Simulation summary

cubic Ca$_{3}$Pb intermetallic (space group #221) was studied in DFT-PBE (remark: doubtful), where its density of states within about 0.2 eV of the Fermi energy equals 0.301 states/eV per atom.
cubic nickel monosilicide (space group #198) (lattice parameters set to RuSi values) was studied in DFT-PBE, where its density of states within about 0.2 eV of the Fermi energy equals 0.410 states/eV per atom, its isotropic shear modulus μ (Hill approximation) equals 25.23 GPa, its Hill-averaged Young's modulus equals 62.32 GPa, its elastic stiffness constant C$_{11}$ equals 53.30 GPa, its elastic stiffness constant C$_{12}$ equals 32.14 GPa and its elastic stiffness constant C$_{44}$ equals 44.55 GPa. When NiSi (Pnma) is measured, the Young's modulus is 132 GPa (average for polycrystalline thin film).
orthorhombic Pt$_{3}$GeSi (space group #63) (-3% (001) biaxial strain, out-of-plane dimension fixed) was studied in DFT-r2SCAN (remark: doubtful), where its density of states within about 0.2 eV of the Fermi energy equals 0.294 states/eV per atom and its elastic strain energy equals 39.93 meV/atom.
Within DFT-PBEsol, L12 FeNi$_{3}$ ((001)-plane biaxial strain: -2%) is found to have a density of states within about 0.2 eV of the Fermi energy of 0.757 states/eV per atom, a spin polarisation in the vicinity of the Fermi level of -59.37 %, a maximum local spin moment of 2.808 μB, an elastic strain energy of 8.660 meV/atom and a direction-averaged in-plane stress σ$_{ip}$ (positive for tension) of -6.746 GPa. Experiment gives unstrained FeNi3 (Pm-3m) an ordered moment of 2.97 μB (for Fe, neutron diffraction).
Within DFT-PBE, orthorhombic TiNbRh$_{4}$Al$_{2}$ intermetallic (space group #25) (lattice parameters set to TiNbCo$_{4}$Al$_{2}$ values) is found to have a density of states within about 0.2 eV of the Fermi energy of 0.622 states/eV per atom.
orthorhombic hafnium niobium nitride (HfNb$_{3}$N$_{4}$) (space group #25) ((010)-plane biaxial strain: -0.75%) was studied in DFT-PBEsol, where its density of states within about 0.2 eV of the Fermi energy equals 0.358 states/eV per atom, its elastic strain energy equals 2.799 meV/atom and its direction-averaged in-plane stress σ$_{ip}$ (positive for tension) equals -5.382 GPa.
Within BLYP, rhombohedral ruthenium cobalt titanium silicide (RuCo$_{2}$TiSi$_{4}$) (space group #166) (lattice parameters set to RuCo$_{2}$NiSi$_{4}$ values) is found to have a density of states within about 0.2 eV of the Fermi energy of 0.651 states/eV per atom.
orthorhombic tungsten molybdenum nitride (WMoN$_{2}$) (space group #26) (+3% (100) biaxial strain, out-of-plane dimension fixed) was studied in LAK, where its density of states within about 0.2 eV of the Fermi energy equals 0.345 states/eV per atom.
rhombohedral cadmium zinc oxide (Cd$_{4}$ZnO$_{5}$) (space group #166) ((0001)-plane biaxial strain: -0.8%) was studied in DFT-PBEsol (remark: doubtful), where its density of states within about 0.2 eV of the Fermi energy equals 0.031 states/eV per atom.
Within DFT-PBE, cubic titanium gallium nitride (TiGa$_{3}$N$_{4}$) (space group #221) is found to have a density of states within about 0.2 eV of the Fermi energy of 0.280 states/eV per atom, an isotropic shear modulus μ (Hill approximation) of 104.7 GPa, a Hill-averaged Young's modulus of 268.2 GPa, an elastic stiffness constant C$_{11}$ of 311.0 GPa, an elastic stiffness constant C$_{12}$ of 150.1 GPa and an elastic stiffness constant C$_{44}$ of 124.9 GPa.
tetragonal strontium ruthenium arsenide (SrRu$_{2}$As$_{2}$) (space group #139) was studied in DFT (LDA), where its density of states within about 0.2 eV of the Fermi energy equals 0.326 states/eV per atom.
Within DFT-r2SCAN, rhombohedral cadmium cobalt telluride (CdCoTe$_{2}$) (space group #160) (remark: not the ground state) is found to have a density of states within about 0.2 eV of the Fermi energy of 0.510 states/eV per atom, a Fermi velocity averaged over the Fermi surface of 2.699 10⁵ m/s, a spin polarisation in the vicinity of the Fermi level of -37.21 % and a maximum local spin moment of 2.127 μB.